cubic RbMnF3: theory against experiment

C12. Calculations give 42.6 GPa with r²SCAN+U. Measurements give 42.2 GPa (single crystal, 300 K, sound velocity).

Electronic dielectric constant. Calculations give 2.64 with PBE, 2.25 with HSE06, 2.58 with revPBE+D3, 2.31 with HSEsol, 3.02 with LDA, 2.27 with r²SCAN+U shifted to the HSE06 gap, 2.27 with r²SCAN+U with independent particles and HSE06's gap, on the r²SCAN+U structure, 2.25 with PBE0, 2.62 with BLYP, 2.8 with PBEsol, 2.77 with PBEsol, on the structure from r²SCAN, 2.27 with HSE06+D3, 2.26 with r²SCAN+U and HSE06 and 2.27 with B3LYP. Experiment gives 2.09 (single crystal, infrared reflectivity at room temperature).

C11. Calculations give 122 GPa with r²SCAN+U. Experiment gives 117 GPa (single crystal, 298 K, adiabatic) and 117.4 GPa (300 K, continuous-wave ultrasonic transmission).

Debye temperature. Calculations give 333.4 K with SevenNet-0 (machine-learned potential), 375 K with r2SCAN, 356.4 K with PBEsol, 370.8 K with LDA+U, 351.9 K with PET-OMat-S (machine-learned potential), 374.2 K with PBE+U and 375 K with r²SCAN+U. Experiment gives 376.7 K (perovskite, 300 K, from elastic constants, Hill average of measured single-crystal constants, ultrasonic pulse), 376.6 K (perovskite (cubic), 295 K, from elastic constants, from room-temperature elastic constants, Hill average), 375 K (300 K, from elastic constants) and 386 K (single crystal, from elastic constants, from single-crystal elastic constants).

Static dielectric constant. Calculations give 10.4 with PBE, 8.57 with HSE06, 7.78 with r²SCAN+D3, with HSE06's ε∞, 7.87 with r²SCAN+U and HSE06, 10 with revPBE+D3, 11.6 with revPBE, 11.9 with RPBE, 7.65 with r²SCAN+rVV10, with HSE06's ε∞, 9.77 with PBE+D3, 9.67 with PBEsol, 8.01 with HSE06+D3, 8.88 with B3LYP, 8.59 with PBE0 and 9.31 with LDA. Experiment gives 9.02 (300 K, from infrared reflection analysis, infrared reflectivity).

Bulk modulus. Calculations give 51.5 GPa with SevenNet-0 (machine-learned potential), 66 GPa with HSE06, 73 GPa with r²SCAN+rVV10, 69 GPa with r²SCAN+U, 60.08 GPa with PET-OMat-S (machine-learned potential), 71.8 GPa with r2SCAN, 69.2 GPa with PBEsol, 64.21 GPa with PBE+U and 75.84 GPa with LDA+U. Experiment gives 68 GPa (cubic perovskite, adiabatic).